First-principles data

SnGe5Se6 (P2/m, no. 10)
functional: r²SCAN
V/N: 23.0 A^3/atom

Al3B3N3SbP2 (P31m, no. 157), biaxial ε∥ = +1.5%, (0001) plane
functional: GGA-PBEsol
V/N: 12.6 A^3/atom

BaCo2Si (Pmmn, no. 59)
functional: GGA-PBEsol
V/N: 19.7 A^3/atom

Al3GaSe6 (Cm), +3% biaxial strain in the (001) plane
functional: HSE06
V/N: 29.3 A^3/atom

Ba2ZnBi2 (Ibam, no. 72), -1.2% axial strain in the [010] direction
functional: r²SCAN
V/N: 37.7 A^3/atom
expt.: unstrained Ba2ZnBi2 (Ibam): volume = 36.96 Å³/atom (200 K, diffraction)

RuPd3 (Pm-3m, no. 221)
functional: r²SCAN
V/N: 14.6 A^3/atom

CO2 (Cc, no. 9)
functional: LDA
V/N: 7.6 A^3/atom
expt.: CO2 (Pa-3): volume = 14.82 Å³/atom (150 K, diffraction)

ζ-Ti4N3
functional: GFN1-xTB (tight binding)
V/N: 10.4 A^3/atom

InS (Pm-3m, no. 221)
functional: MS0
V/N: 20.6 A^3/atom
expt.: InS (Pnnm): volume = 23.29 Å³/atom (diffraction)

zircon-type LaVO4, +1% axial strain in the [100] direction
functional: GGA-PBEsol
V/N: 15.1 A^3/atom
expt.: unstrained LaVO4 (P21/c): volume = 13.90 Å³/atom (293 K, diffraction)

Fe4IrNiGe2 (P-4m2, no. 115)
functional: GGA-PBEsol
V/N: 11.9 A^3/atom

ordered Cd0.6Hg0.4S (Imm2, no. 44), biaxial ε∥ = +0.75%, (001) plane
functional: GGA-PBEsol
V/N: 25.2 A^3/atom

SnGeBi4Te8 (Cm)
functional: rev-vdW-DF2
V/N: 33.4 A^3/atom

ScTa6Nb2 (P-3m1, no. 164), +2% axial strain in the [11-20] direction
functional: PET-OMat-S (machine-learned potential)
V/N: 18.8 A^3/atom

Ti4CoCu8Al3 (P4/mmm)
functional: EAM (force field)
remark: doubtful: it relaxed to a cell whose proportions differ from the given one's by over 8%
V/N: 14.3 A^3/atom

BaMg3O4 (Cmmm, no. 65)
functional: rigid-ion Morse (force field)
V/N: 12.3 A^3/atom

Zr10PdPt (C2/m, no. 12)
functional: EAM (force field)
V/N: 22.1 A^3/atom

Fe4Pd3 (I4/mmm, no. 139)
functional: EAM (force field)
V/N: 13.1 A^3/atom

Pb2CdSn3S6 (C2/m, no. 12), -2% axial strain in the [100] direction
functional: PET-OMAD-S (machine-learned potential)
V/N: 23.6 A^3/atom

BaAg2ZnSi (Imm2, no. 44)
functional: r²SCAN
V/N: 22.6 A^3/atom

ordered Sn0.1Ge0.9 (I-4m2, no. 119)
functional: r²SCAN
V/N: 24.0 A^3/atom

ordered Hf0.75Ti0.25O2 (P-4m2, no. 115)
functional: r²SCAN
V/N: 10.7 A^3/atom

Sn2LaTaO6 (R-3)
functional: SevenNet-l3i5 (machine-learned potential)
V/N: 16.0 A^3/atom

InAl5AsSb5 (P3m1, no. 156)
functional: B1WC
V/N: 28.6 A^3/atom